Computed values

ScBiFe2O6 (space group R3), Ni substituting for Fe (3-fold site), 1 in 8 / DFT-PBE (remark: doubtful: the moment doesn't fit the electron count, so bands are partly filled on this k-mesh) / calculated widest band gap in the vicinity of the Fermi level 0.658 eV / calculated E_gap (HOMO-LUMO) 0.000 eV
ClLaTe (space group P4/nmm), Ba-on-La substitution (Ba_La), 25% Ba doping / HSEsol / calculated widest band gap in the vicinity of the Fermi level 1.311 eV / calculated E_gap (HOMO-LUMO) 0.000 eV
Al₃InN₄ (space group P3m1), Ti-on-In substitution (Ti_In), on 1 of 4 sublattice sites / hybrid DFT (HSE06) / calculated widest band gap in the vicinity of the Fermi level 3.006 eV / calculated E_gap (HOMO-LUMO) 0.000 eV
SnPS3 (space group Pc), neutral Sn vacancy (9-fold site), 40-atom cell / hybrid DFT (HSE06) / calculated widest band gap in the vicinity of the Fermi level 2.417 eV / calculated E_gap (HOMO-LUMO) 0.196 eV
GaInSe₂ (space group P6₃mc), P-on-Se substitution (P_Se) (next to 3 Ga), 6.25% P doping, -1.5% biaxial strain in the (0001) plane / HSE06+D3(BJ) / calculated widest band gap in the vicinity of the Fermi level 1.087 eV / calculated E_gap (HOMO-LUMO) 0.000 eV
MgTe₅Zn₄ (space group Cm), neutral vacant Te site (Va_Te) (site 3 of 5), periodic cell with 30 atoms / DFT-PBE / calculated widest band gap in the vicinity of the Fermi level 1.189 eV / calculated E_gap (HOMO-LUMO) 1.189 eV
MoS₄W (space group R3m) / HSE06@PBE / calculated widest band gap in the vicinity of the Fermi level 1.320 eV / calculated E_gap (HOMO-LUMO) 1.320 eV; vs experiment: Mo0.5W0.5S2 (R3m): band gap 2.2 eV (nanostructure, 1 layer, 295 K, scanning tunnelling spectroscopy)
AlCu₂GaSe₄ (space group I4̄), neutral Ga antisite on the Al site (Ga_Al), periodic cell with 40 atoms / DFT-PBE / calculated widest band gap in the vicinity of the Fermi level 0.307 eV / calculated E_gap (HOMO-LUMO) 0.307 eV; vs experiment: undoped CuAl0.5Ga0.5Se2 (alloy): band gap 2.21 eV (single crystal, 10 K, from A exciton series, wavelength-modulated reflectivity)